When a (001)-oriented surface of calcium metavanadate (CaV2O6) (No. 15) (8.3 Å film) is calculated with r2SCAN+D3(BJ), the electron affinity is 4.1 eV.

When a (100)-oriented surface of Zn4MgSe4Te (No. 44) (8.2 Å film) is calculated with DFT-PBEsol, the calculated band gap is 1.7 eV.

When ReInSr2O6 (No. 14) is calculated with DFT-HSE06, the lattice constant a is 5.685 Å, the lattice constant b is 5.763 Å, the lattice constant c is 9.802 Å, the density is 7.232 g/cm³, the mean distance to the nearest neighbour is 2.084 Å and the β of the conventional cell is 125.1 °. Measurements on ReInSr2O6 (P21/c) find a = 5.705, b = 5.706 Å (295 K, neutron powder diffraction, on the paper's own axes).

We ran DFT-PBEsol on a slab model of the (10-10) surface of AlSiO3 (about 8 Å thick (on the ordered crystal's own axes), with S for the outermost O) and found that its electron affinity is 2.8 eV.